Calculated properties

Task: estimate the HSE06 result for the (11-20) surface of BAlP2 in R3m (8.8 Å film).
Answer: calculated smallest direct gap 1.623 eV

Task: estimate the HSE06@PBE result for a monoclinic AlGaO3(001) slab (film 22.0 angstroms in thickness).
Answer: calculated smallest direct gap 3.592 eV
Measurements on AlGaO3 (alloy, R-3c) find a band gap of 6.45 eV (film, XPS energy-loss onset).